With DFT (PBEsol), we obtain for orthorhombic ruthenium diboride (RuB2) (space group Pmmn) a bulk modulus of 305 GPa. Experiment gives it a bulk modulus of 281 GPa (X-ray diffraction under pressure).